1. Na2PtCuSn2 (space group P21/m): r²SCAN average volume per atom 21.2 A^3/atom
2. Sn4TeSe3 (space group P213): r2SCAN+rVV10 average volume per atom 29.2 A^3/atom
3. Ni3Be2 (space group I4/mmm): r²SCAN average volume per atom 9.0 A^3/atom
4. Be2Al3PN6 (space group P31m): r²SCAN average volume per atom 9.2 A^3/atom
5. V2O5 (space group P4/nmm): HSE06 average volume per atom 14.0 A^3/atom [experiment: V2O5 (Pmmn): volume = 12.80 Å³/atom (292 K, diffraction)]
6. Ba4CaGe2 (space group C2/c): PBEsol average volume per atom 38.0 A^3/atom
7. YTi3TaN5 (space group Pmmn): PBEsol average volume per atom 10.6 A^3/atom
8. Cs2SiSb2 (space group C2/c): r2SCAN+rVV10 average volume per atom 40.9 A^3/atom
9. ZnAl6SiP8 (space group P3m1): r²SCAN average volume per atom 20.2 A^3/atom
10. ZnBeGe2N4 (space group I-4): r²SCAN average volume per atom 10.2 A^3/atom
11. Y2RhSe (space group R-3m): r²SCAN average volume per atom 23.8 A^3/atom
12. Ti4Si2N3 (space group P63/mmc): r²SCAN average volume per atom 11.5 A^3/atom